According to DFT-r2SCAN, LiAlO2 (lithium aluminate) (I-42d, no. 122) has an average volume per atom of 10 Å3/atom. As measured, LiAlO2 (P41212) has a volume of 10.52 Å³/atom (diffraction).